| Crystal | Symmetry | System | Functional | Remark | Result | measured |
|---|---|---|---|---|---|---|
| cubic NaBiF6(001) surface | No. 225 | slab thickness = 4.3 Å | DFT-PBEsol | - | specific surface energy 0.09 J m-2 | - |
| cubic ordered Zr0.75Ti0.25N | No. 221 | W at the Ti position (W(Ti)), sublattice concentration 1/4 | DFT-PBE | doubtful | substitution energy 3.53 eV | - |
| monoclinic Hf2PS2Cl | No. 6 | isolated sheet, 4-layer-thick film | PBE+D3(BJ) | doubtful | conduction band minimum below the vacuum level 5.31 eV | - |
| monoclinic ordered Sc0.25Ga0.25Al0.5N | No. 6 | O at the N position (O(N)) (next to 3 Al and 1 Sc), (010) biaxial strain ε = +3% (a {11-20} plane of the underlying hexagonal structure), substituted fraction 1/16 | optB88-vdW | doubtful | net spin magnetisation per cell 0.452 μB; highest spin moment of any atom 0.068 μB | - |
| ordered Mg0.5Zn0.5O | - | (11-20)-oriented film, film thickness ~8 Å, {110}-oriented with respect to the parent cubic axes, Cu in place of the outermost Zn | PBE+D3(BJ) | - | valence band maximum below the vacuum level 5.12 eV | - |
| 1T-HfSe2 | P-3m1 | sheet, 3 layers | PBE+D3(BJ) | - | conduction band minimum below the vacuum level 5.06 eV | - |
| tetragonal MgTe3(100) surface | No. 113 | slab thickness = 3.9 Å | DFT-PBEsol | - | specific surface energy 0.30 J m-2 | - |
| Ag2InAlSe4 | I-4 | - | DFT-PBEsol | - | theoretical Eg 0.45 eV | - |
| rhombohedral Ag(0001) surface | No. 166 | slab thickness = 4.7 Å | vdW-DF-cx | doubtful: it includes the strain energy of another functional's geometry | specific surface energy 1.15 J m-2 | Ag (Fm-3m): mean surface energy = 1.14 J/m² |
| monoclinic Co5Pd2 | No. 12 | - | MACE-MPA-0 (machine-learned potential) | - | average volume per atom 12.4 Å³/atom | - |
| trigonal CoNiCu(11-20) surface | No. 156 | slab thickness = 6.2 Å | DFT-PBEsol | - | average nearest-neighbor distance ⟨dNN⟩ 2.369 angstrom; height difference between the highest and lowest nuclei in the film 4.919 angstrom; shortest interatomic distance 2.300 angstrom | - |
| monoclinic ordered In0.25Ga0.25Al0.5Sb0.25As0.75 | No. 6 | - | RPBE | - | theoretical energy gap between occupied and unoccupied states 0.000 eV | - |
| 2H-GaAs(11-20) surface | - | slab thickness = 8.0 Å | PBE+D4 | - | theoretical Eg 1.40 eV | GaAs (phase not stated): band gap = 1.43 eV (low-temperature grown) |
| rock-salt YSb | - | - | DFT-r2SCAN | - | electronic DOS in a window of about ±0.2 eV centered on the Fermi energy 0.111 states/eV per atom | - |
| NbOI2 | C2 | - | r²SCAN+rVV10 | - | theoretical widest DOS gap near the Fermi level EF 1.081 eV; theoretical energy gap between occupied and unoccupied states 1.081 eV | NbOI2 (C2): optical gap = 1.74 eV (nanostructure, 100 nm, optical absorption) |
| beta-BaZrP2O8 | - | Ge at the P position (Ge(P)), sublattice concentration 1/6 | DFT-PBE | - | net spin magnetisation per cell 0.994 μB; highest spin moment of any atom 0.494 μB | - |